DFT results

HSE gives the point defect Cu_i× in Al5In2Sb7 (space group I-4m2, No. 119) (28-atom cell) a theoretical E_gap (HOMO-LUMO) of 0.000 eV.
HSE gives the point defect Ir_Sb in Sb2SnTe4 (space group R-3m, No. 166) (1 in 8) a theoretical largest eigenvalue gap in the neighborhood of the Fermi level of 0.488 eV and a theoretical E_gap (HOMO-LUMO) of 0.488 eV.
WC predicts that the point defect Si_As (site 2 of 2) in As2B5P2Sb (space group R3m, No. 160) (1 in 6) (remark: doubtful: it includes the strain energy of another functional's geometry) has an energy of substitution of 0.48 eV.
HISS predicts that the point defect S_N (next to 6 Ta) in C3N3Nb4Ta2 (space group P-3m1, No. 164) (1 in 12) has a density of electronic states g(E) within roughly 0.4 eV on either side of the Fermi level of 0.234 states/eV per atom.
GGA-PBEsol predicts that the (010) face of Cu2InSSe2 (space group Cc, No. 9) (17.6 Å film) has a theoretical band-gap energy of 0.00 eV.
r²SCAN predicts that AlO6ScY2 (space group R-3, No. 148) has a unit-cell parameter a of 5.482 angstrom and a cell parameter along the c axis of 13.07 angstrom.
r²SCAN predicts that CFe2Ge2ScY (space group Cm, No. 8) has a theoretical band-gap energy of 0.00 eV.
Measurements on bulk Au5Sn (R32) find a band gap of 0 eV (a metal, no gap). HISS predicts that the (10-10) face of Au5Sn (space group R32, No. 155) (8.8 Å film) has a theoretical band-gap energy of 0.00 eV.
GGA-PBEsol predicts that the (110) face of AlCoCuTa (space group P4mm, No. 99) (9.9 Å film) has a density of electronic states g(E) within roughly 0.2 eV on either side of the Fermi level of 0.653 states/eV per atom.
HSE predicts that the (010) face of CdHgTe5Zn3 (space group Cm, No. 8) (6.6 Å film) has a mean nearest-neighbor separation of 2.656 angstrom, a geometric slab thickness excluding atomic radii of 4.943 angstrom and a minimum distance between any two atoms of 2.593 angstrom.
SevenNet-l3i5 (machine-learned potential) gives the point defect Sn_Bi× in Bi2PdSn3Sr3 (space group P31m, No. 157) (27-atom cell, from the pure elements) an E_f of 0.34 eV.
GGA-PBEsol gives Au4MgSc2Sr (space group R-3m, No. 166) a density of electronic states g(E) within roughly 0.4 eV on either side of the Fermi level of 0.625 states/eV per atom.
r²SCAN predicts that Ac4Cu4O4S3Se (space group I4mm, No. 107) has a V/N of 18.5 Å³ per atom.
GGA-PBEsol gives the point defect Ga_B (9-fold site) in B4Ba2Pd5 (space group C2/m, No. 12) (1 in 12) an energy of substitution of 0.81 eV.
Measurements on bulk Sc2Se3 (Fddd) find a band gap of 2.13 eV. HSE03 gives the (010) face of Sc2Se3 (space group P2_1/m, No. 11) (9.5 Å film) a theoretical minimum direct band gap of 1.998 eV.
r2SCAN+D3(BJ) predicts that a free-standing 2D crystal of Se10Sn2Ti2Zr (space group C2/m, No. 12) (1 layer) has a CBM depth below vacuum of 5.41 eV.
LDA gives a free-standing 2D crystal of PbFCl-type BiBrO (2 layers) a CBM depth below vacuum of 5.07 eV.
LDA gives CGe5Si2 (space group Pm, No. 6) a density of electronic states g(E) within roughly 0.4 eV on either side of the Fermi level of 0.127 states/eV per atom.
PET-MAD-S 1.6 (machine-learned potential) gives Ti5Ru4Cu (space group P4/m) a softest optical mode frequency at q = 0 (negative if unstable) of 98.67 cm-1.
r²SCAN gives the (010) face of CsO3V (space group Pbcm, No. 57) (18.2 Å film) a mean nearest-neighbor separation of 1.973 angstrom, a geometric slab thickness excluding atomic radii of 17.15 angstrom and a minimum distance between any two atoms of 1.635 angstrom.
In the lab, Cu2GeS2Se2Zn (alloy, I-4) shows a band gap of 1.69 eV (film, external quantum efficiency edge). SCAN gives Cu2GeS2Se2Zn (space group Pmn2_1, No. 31) a theoretical largest eigenvalue gap in the neighborhood of the Fermi level of 0.530 eV and a theoretical E_gap (HOMO-LUMO) of 0.530 eV.
r2SCAN+D4 gives a neutral P vacancy in Rb2NaP (space group P63/mmc) (32-atom cell, from the pure elements) an E_f of 2.95 eV.
SCAN+rVV10 predicts that the point defect V_Br× (site 2 of 2) in Br6CdNa2Sn (space group R3, No. 146) (30-atom cell) has a net spin magnetization integrated over the cell of 1 Bohr magnetons and a largest local spin magnetic moment μ_spin of 0.306 Bohr magnetons.
GGA-PBEsol gives the point defect P_Te in CuInSTe (space group Cc, No. 9) (1 in 8) an energy of substitution of 0.56 eV.
BLYP predicts that a neutral Au vacancy in Ni4AuAl3 (space group P4/mmm) (32-atom cell) (remark: doubtful: the average over energy may be far from the value at the Fermi level itself, and can even change the other way) has a density of electronic states g(E) within roughly 0.4 eV on either side of the Fermi level of 0.473 states/eV per atom.
As measured, BaO3Sn (perovskite type, Pm-3m) has a density of 7.232 g/cm³ (X-ray cell volume). r²SCAN gives BaO3Sn (space group Pnma, No. 62) a mass per unit volume of 5.520 g/cc, a mean nearest-neighbor separation of 2.097 angstrom, a unit-cell parameter a of 13.72 angstrom, a b-axis lattice constant of 4.205 angstrom, a cell parameter along the c axis of 6.339 angstrom and an average distance d_avg from Sn to the 4 nearest atoms of 2.022 angstrom.
HISS predicts that the point defect Ni_Co× (next to 8 Co, 2 Cu and 2 Ni) in Co4CuNi (space group R3, No. 146) (24-atom cell) (remark: doubtful: the cells may be in different spin or electronic states, so their differences needn't come from the stated change) has a density of electronic states g(E) within roughly 0.4 eV on either side of the Fermi level of 0.213 states/eV per atom, a spin polarization ratio near the Fermi energy of -6.95 %, a net spin magnetization integrated over the cell of 32.88 Bohr magnetons and a largest local spin magnetic moment μ_spin of 2.227 Bohr magnetons.
r²SCAN predicts that the (010) face of AgHg2InS4 (space group Cm, No. 8) (4.1 Å film) has a CBM depth below vacuum of 3.92 eV.
r²SCAN gives the (10-10) face of Ni2Ti (space group P6_3/mmc, No. 194) (8.1 Å film) a work function φ of 4.16 eV.
GGA-PBEsol predicts that the (100) face of Ca2MgPd2 (space group Immm, No. 71) (4.3 Å film) has a theoretical band-gap energy of 0.00 eV.
r²SCAN gives the point defect Mg_Ca (13-fold site) in Ca4In2O (space group I4_1/amd, No. 141) (1 in 16) a unit-cell parameter a of 4.913 angstrom, a cell parameter along the c axis of 27.27 angstrom, a d_avg (doped site to nearest atom) of 2.122 angstrom and a lattice volume change on a per-atom basis of -1.536 %.
r2SCAN+SOC gives Hf substituting for Zr in ZrRuNiIn (space group F-43m) (1 in 8) a density of electronic states g(E) within roughly 0.4 eV on either side of the Fermi level of 0.642 states/eV per atom.